Calculated properties

compound	space group	system	method	remark	cell volume per atom [Å³ per atom]	experimental value
GeSc4Te3	No. 221	-	WC	-	23.8	-
As2Mo2P	No. 44	Imm2 ordering, 10% unlike pairs	r²SCAN	-	17.1	-
CoPdSn6	No. 148	-	r²SCAN	-	23.7	-
Co3NiRu2	No. 6	under 3 GPa pressure	PET-OMat-S (machine-learned potential)	-	11.7	-
ordered PbZnSe0.5Te1.5	No. 115	-	r²SCAN	-	34.7	-
C22H14N2	P21/c	at 3 GPa	PET-MAD-S 1.6+D3(BJ) (machine-learned potential)	-	8.0	C22H14N2 (P21/c) at ambient pressure: volume 9.59 Å³/atom (293 K, diffraction)
Al2N8Sc3Y3	No. 160	+1.5% [1-100] uniaxial strain	GGA-PBEsol	-	11.7	-
Cd3PtGa3Ge2	P-62m	at 9 GPa	MS-B86bl	-	17.4	-
AsBGaP	No. 160	-	PET-MAD-S 1.6 (machine-learned potential)	-	16.8	-
NSc2Sn	No. 194	-	SG4	-	16.6	-
LaGaSn	P6/mmm	-	SevenNet-0 (machine-learned potential)	-	27.1	-
TiZrN2	C2/m	-	r²SCAN	-	10.9	-
C18H10S4	P-1	at 8 GPa	HSE06+D3	doubtful: the cell isn't fully relaxed	9.2	-
CdGa4Sb4Se	No. 160	(0001) biaxial strain, ε = +1.6%	GGA-PBEsol	-	29.2	-
AlCo3Pt	No. 44	-	optPBE-vdW	-	12.5	-
O	No. 63	-	BEEF-vdW	-	13.4	-
Sn3PbSe2Te2	Fmm2	-	GGA-PBEsol	-	29.8	-
MoNbPt2Si6W	No. 1	-	PET-MAD-S 1.6 (machine-learned potential)	-	14.5	-
TaTiW4	No. 12	-1.6% [010] uniaxial strain	PET-MAD-S 1.6 (machine-learned potential)	-	16.2	-
InGa6As7	R3m	-	r²SCAN	-	23.5	-
CMgMoNb	No. 164	-	r²SCAN	-	15.2	-
CeCuHf2N4	No. 63	-	r²SCAN	-	12.3	-
Ga2Ni12TaV	No. 139	-	GGA-PBEsol	-	11.1	-
CTa2Ti	No. 65	-	SG4	-	14.9	-
As4Ni2Pd2TiZr2	No. 6	(001) biaxial strain, ε = +1.5%	PET-OMat-S+D3(BJ) (machine-learned potential)	-	16.5	-
Co3Ga2Mn	No. 164	-1.2% [1-100] uniaxial strain	GGA-PBEsol	-	11.3	-
Br6SnTi	No. 225	-	optB86b-vdW	-	39.7	-
BaLaAlO4	Imma	-	GGA-PBEsol	-	15.6	-
Pd2Si2Sr	No. 129	-	PET-OMat-S (machine-learned potential)	-	18.9	-
YAlN2	C2/m	-	SevenNet-0 (machine-learned potential)	-	12.0	-
Cr6Al2GaB6	C2/m	-	r²SCAN	-	9.3	-
CH6BF4N3	R3m	at 4 GPa	r²SCAN+D3(BJ)	-	7.6	CH6BF4N3 (R3m) at ambient pressure: volume 9.73 Å³/atom (diffraction)